Computed values

AgPt2Se3 (P-3m1) by DFT-HSE06 -> calculated band gap 0.66 eV
Sr2HfS4 (Pbam) by DFT-HSE06 -> calculated band gap 2.39 eV
Ruddlesden-Popper Sr2TiO4 by r²SCAN0 -> calculated band gap 4.66 eV [measured: optical gap 3.46 eV (from a Tauc plot for an indirect gap, at an unstated temperature, by diffuse reflectance, on a powder)]
Mg4HgS5 (I4/m) by DFT-r2SCAN -> calculated band gap 0.98 eV
Cu4MnSe4 (C2/m) by DFT-HSE06 -> calculated band gap 0.00 eV
LiYS2 (R-3m) by DFT-r2SCAN -> calculated band gap 2.37 eV
YZnPO (R-3m) by DFT-HSE06 -> calculated band gap 2.02 eV
SbAs3Te6 (P21/m) by DFT-HSE06 -> calculated band gap 0.67 eV
Bi4GeTe7 (P-3m1) by DFT-HSE06 (remark: without spin-orbit coupling) -> calculated band gap 0.95 eV [measured: band gap 0.21 eV (powder, temperature dependence of resistivity in the intrinsic region)]
La2GdO3 (Immm) by DFT-HSE06 -> calculated band gap 0.00 eV
Sm2WN4 (Fddd) by DFT-HSE06 (remark: 4f levels left out) -> calculated band gap 2.15 eV
CuZn2AlTe4 (I-42m) by r²SCAN+rVV10 -> calculated band gap 1.69 eV
NdTa2O6F (Imma) by DFT-HSE06 (remark: 4f levels left out) -> calculated band gap 4.77 eV
mullite-type Bi2Fe4O9 by DFT-HSE06 -> calculated band gap 3.60 eV [measured: band gap 2.1 eV (approximate value)]
Mg4Te3Se (P-4m2) by DFT-HSE06 -> calculated band gap 3.06 eV
ZnMoO4 (P2/c) by DFT-r2SCAN -> calculated band gap 2.53 eV [measured: band gap 3.22 eV (wolframite)]